When Cd5S4Te (R3m, No. 160) is calculated with r2SCAN, the volume is 27.2 Å³/atom.
When Y2GeCl2 (C2/m, No. 12) is calculated with HSE06+D3(BJ), the volume is 25.3 Å³/atom.
When Co2PtPdSi2 (P4mm, No. 99) (ε_[110] = +2.25%, uniaxial) is calculated with PET-OMat-S (machine-learned potential), the volume is 13.0 Å³/atom.
We ran PBEsol on SrCaAu2Ga2 (P-3m1, No. 164) (ε_[1-100] = +0.75%, uniaxial) and found that its volume is 22.5 Å³/atom.
We ran SCAN+rVV10 on LaYAgZn (P4mm, No. 99) (remark: doubtful: the cell isn't fully relaxed) and found that its volume is 24.5 Å³/atom.
We ran r2SCAN on Sc4PdHg (P4/mmm, No. 123) and found that its volume is 21.6 Å³/atom.
We ran PBEsol on ZrV3C2N2 (Pmmm, No. 47) and found that its volume is 9.5 Å³/atom.
When Rb2AuH (R-3m, No. 166) is calculated with WC, the volume is 32.1 Å³/atom.
We ran HSE06 on CdPb4SSe4 (I-4m2, No. 119) and found that its volume is 36.9 Å³/atom.
When KRb2InF4 (Pm, No. 6) is calculated with PET-MAD-S 1.6 (machine-learned potential), the volume is 21.4 Å³/atom.
We ran PET-OMAD-S (machine-learned potential) on Hf2TiPt9 (P-3m1) and found that its volume is 15.5 Å³/atom.
When LaAg3Al2 (P6/mmm) is calculated with rev-vdW-DF2, the volume is 20.7 Å³/atom. Measurements on LaAg3Al2 (P6/mmm) find a volume of 20.21 Å³/atom (diffraction).